HgMg$_2$S$_2$Se (R3m, No. 160) by vdW-DF-cx -> hole effective mass m$_h$* harmonically averaged over directions 0.309 m0
Zr$_2$Ir$_2$Cu (C2/c, No. 15) by SOGGA11 (remark: doubtful: it includes the strain energy of another functional's geometry) -> formation energy per atom -0.67 eV atom⁻¹
MgHfPtZn (P42/mmc), +1.2% biaxial strain in the (001) plane by mBEEF -> electronic density of states near the Fermi level (within about 0.2 eV) 0.441 states/eV per atom, strain energy per atom 1.164 meV per atom, direction-averaged in-plane stress σ$_{ip}$ (positive for tension) 0.823 GPa
CsCl-type NiAl by PET-OMat-S (machine-learned potential) -> bulk modulus K 158 GPa; vs experiment: bulk modulus = 166 GPa
Na2BrI, sheet, on the lattice of Ag2BrI by r2SCAN meta-GGA (remark: doubtful) -> VBM depth below vacuum 6.20 eV
TiSeO$_5$ (C2/c, No. 15), on the lattice of MnSeO5 by r2SCAN meta-GGA -> average nearest-neighbor distance ⟨d$_{NN}$⟩ 1.693 angstrom, mean bond length between the Ti site and its 6 nearest neighbours 1.940 angstrom
In$_2$Ga$_3$Al$_3$As$_8$ (P3m1, No. 156), P3m1 order with 40% unlike pairs by HSE06 hybrid DFT -> formation energy per atom -0.48 eV atom⁻¹
Ta$_2$TiWN$_2$ (P2$_1$/m, No. 11) by SevenNet-0 (machine-learned potential) -> cell volume per atom 12.7 Å^3/atom
CoAg (P21/m) by MACE-MPA-0 (machine-learned potential) (remark: doubtful) -> G$_H$ 45.02 GPa, Young's modulus E in the Hill approximation 119.8 GPa, polycrystalline Poisson's ratio ν (Hill average) 0.330, longitudinal sound speed in the polycrystalline material 4.325 km/s, transverse sound velocity v$_t$ of the polycrystalline aggregate 2.179 km/s, θ$_D$ from the mean sound velocity 297.6 K
Ti$_2$Ru$_4$Ni$_2$Al$_3$Si (I4mm, No. 107), -2% biaxial strain in the (001) plane by r2SCAN meta-GGA -> cell volume per atom 12.8 Å^3/atom
Sr2CrTaO6 (Fm-3m), spins alternating (111) planes by GGA-PBEsol -> calculated bandgap energy 1.30 eV
AgAuIn$_4$ (Ama2, No. 40) by GGA-PBEsol -> formation energy per atom -0.06 eV atom⁻¹
CCl$_2$F$_3$I (Cmce, No. 64), -2.4% uniaxial strain along [001] by SOGGA11-X -> calculated bandgap energy 5.44 eV
Ni$_3$AgIn$_5$ (I-4m2, No. 119) by WC (remark: doubtful: it includes the strain energy of another functional's geometry) -> formation energy per atom -0.08 eV atom⁻¹
PbTe (P6$_3$/mmc, No. 194), started as wurtzite by r2SCAN meta-GGA -> density 6.456 g/cm3, average nearest-neighbor distance ⟨d$_{NN}$⟩ 3.175 angstrom, a-axis lattice constant 5.499 angstrom, unit-cell parameter c 6.575 angstrom, smallest separation between any lead atom and another atom 3.175 angstrom; vs experiment: PbTe (cubic, Fm-3m): density = 8219 kg/m³ (300 K)
BaIrRhO6 (P312) by GGA-PBEsol (remark: doubtful: the average over energy may be far from the value at the Fermi level itself, and can even change the other way) -> electronic density of states near the Fermi level (within about 0.2 eV) 0.685 states/eV per atom
Hf$_3$Ta$_2$CrN$_6$ (P3m1, No. 156) by MACE-MPA-0 (machine-learned potential) -> bulk modulus K 289 GPa
ScPtAu$_2$ (P4/mmm, No. 123) by r2SCAN meta-GGA -> formation energy per atom -0.69 eV atom⁻¹
V$_2$MoSi$_2$ (P4/mbm, No. 127), on the lattice of Ta2MoSi2 by GGA-PBEsol -> electronic density of states near the Fermi level (within about 0.2 eV) 0.949 states/eV per atom, G$_H$ 80.88 GPa, Young's modulus E in the Hill approximation 198.2 GPa, elastic stiffness constant C$_{11}$ 267.9 GPa, elastic stiffness constant C$_{12}$ 102.9 GPa, elastic stiffness constant C$_{13}$ 62.31 GPa
MgY$_2$SnO$_6$ (P-6m2, No. 187) by HSE06 hybrid DFT -> density 5.194 g/cm3, average nearest-neighbor distance ⟨d$_{NN}$⟩ 2.027 angstrom, a-axis lattice constant 3.651 angstrom, unit-cell parameter c 11.54 angstrom, mean bond length between the Y site and its 3 nearest neighbours 2.181 angstrom
C2H4N2O2 (P21/c), at 6 GPa by rVV10 -> cell volume per atom 7.4 Å^3/atom; vs experiment: C2H4N2O2 (P21/c) at ambient pressure: volume = 9.30 Å³/atom (diffraction)
Cd2Al2Se3Te2 (P-3m1) by PET-OMAD-S+D3(BJ) (machine-learned potential) -> formation energy per atom -0.45 eV atom⁻¹
BaSe$_2$Mo$_2$O$_{11}$ (Cmc2$_1$, No. 36), +1.5% biaxial strain in the (010) plane by GGA-PBEsol -> electron band mass 2.11 m0
Ca$_2$H$_3$Br (P-3m1, No. 164), -0.8% uniaxial strain along [0001] by r2SCAN meta-GGA -> calculated direct band gap 2.510 eV